Simulation summary

With DFT-PBEsol, we obtain for InAl2Sc3N6 in Cm, monoclinic a harmonic mean of the directional hole effective masses of 0.425 m0 and an E_mix (ref. Sc5InN6 and Al5InN6, both C2/m) of 58.30 meV/atom. With DFT-PBEsol, we obtain for a sheet of SnSb2Te4 in R-3m, rhombohedral (1 layer) a theoretical band gap of 0.6 eV. With r2SCAN+D4, we obtain for InBiSe3 in R3m, rhombohedral a theoretical direct band gap of 0.949 eV. With DFT (r2SCAN), we obtain for neutral antisite aluminum on the gallium sublattice in ordered Ga0.5Al0.5Sb0.5As0.5 in R3m, rhombohedral (28-atom cell) a mean outward displacement of first-shell atoms from the defect site of 0.008 Å and a largest displacement magnitude among host-lattice atoms of 0.021 Å. With SevenNet-0 (machine-learned potential), we obtain for the Zn2MgO3 (010) surface in Imm2, orthorhombic (14.5 Å film) a surface energy per unit area of 0.9 J m⁻². Calculations on the Al12Nb (001) surface in Im-3, cubic (11.4 Å film) with PET-MAD-S 1.6 (machine-learned potential) yield a surface energy per unit area of 1.2 J m⁻². Calculations on a sheet of 1T-VTe2 in P-3m1, trigonal (3 layers) with DFT-PBE yield a WF of 4.6 eV. Measurements on VTe2 (P-3m1) find a work function of 4.7 eV (film, 1 layer, (001) face, 300 K, synchrotron photoemission). Calculations on a neutral C vacancy (next to 6 Zr) in Zr3MoC4 in R-3m (32-atom cell) with DFT-PBEsol yield a mean density of states in a window of roughly ±0.4 eV centred on EF of 0.292 states/eV per atom. Calculations on Sn3Si5C4Ge4 in P3m1 with TPSS yield a mean density of states in a window of roughly ±0.4 eV centred on EF of 0.157 states/eV per atom. With DFT (r2SCAN), we obtain for Hf substituting for Ta in K3TaO8 in I-42m (1 in 4) an a of 6.831 Å, a cell parameter along the c axis of 7.795 Å, a doped-site bond distance d_avg, averaged over the 8 nearest neighbours of 2.110 Å and a relative change in volume per atom of 0.934 %. Calculations on BaPd2SbBi in Pmm2 with DFT (r2SCAN) yield a mean density of states in a window of roughly ±0.2 eV centred on EF of 0.519 states/eV per atom. Calculations on the AlIn2Sb3 (100) surface in I-4m2, tetragonal (6.8 Å film) with DFT-PBEsol yield a surface energy per unit area of 0.5 J m⁻². With DFT (r2SCAN), we obtain for tellurium at the arsenic position in wurtzite AlAs (1 in 24) an a of 4.036 Å, a cell parameter along the c axis of 6.564 Å, a doped-site bond distance d_avg, averaged over the 4 nearest neighbours of 2.694 Å and a relative change in volume per atom of 1.185 %. Calculations on GaInNSb in R3m, rhombohedral with r2SCAN+D3(BJ) (remark: doubtful) yield a ⟨vF⟩ of 4.413 10⁵ m/s. With HSEsol, we obtain for VBiP2Br2 in Pm, monoclinic a magnetization M of 0.1 Bohr magnetons per atom. With DFT-PBE, we obtain for NbCu3Se2S2 in Cmm2, orthorhombic a theoretical band gap of 1.5 eV.